Simulation summary

Formula  Space group  Case  experiment  Functional  Remark  Result
HgTeO₃ (mercury(II) tellurite)  P1̄, #2  -  -  DD-RSH-CAM  -  calculated widest gap near the Fermi level 4.709 eV; calculated gap between filled and empty levels 4.709 eV
BiSc₂NaO₆  R3, #146  -  -  HSE  doubtful  calculated widest gap near the Fermi level 3.508 eV
HfGeSiN₄  Cm, #8  tantalum substitutional on hafnium (6-fold site), 1 in every 4 substituted  -  rev-vdW-DF2  -  calculated widest gap near the Fermi level 1.446 eV; calculated gap between filled and empty levels 0.000 eV
InMgCl₃  Pm3̄m, #221  bromine substitutional on chlorine, 1 in every 24 substituted  -  GGA-PBEsol  doubtful: the cell's symmetry or starting geometry may have kept it from a lower structure  calculated widest gap near the Fermi level 3.240 eV; calculated gap between filled and empty levels 3.240 eV
CaMoO₄ (calcium molybdate)  C2/m, #12  -  CaMoO4 (tetragonal scheelite, I41/a): band gap 3.79 eV (powder, UV-vis diffuse reflectance)  DD-r2SCANH  -  calculated widest gap near the Fermi level 7.342 eV; calculated gap between filled and empty levels 7.342 eV
SnGe₃Se₃Te  R3m, #160  gallium substitutional on tin, 1 in every 4 substituted  -  HSE  -  calculated widest gap near the Fermi level 0.321 eV; calculated gap between filled and empty levels 0.000 eV
ordered Ge₀.₇₅Si₀.₂₅  P3m1, #156  -  -  r²SCAN  -  calculated widest gap near the Fermi level 0.384 eV; calculated gap between filled and empty levels 0.384 eV
WMo3S6Se2  Imm2  -  -  HSE  -  calculated widest gap near the Fermi level 1.179 eV; calculated gap between filled and empty levels 1.179 eV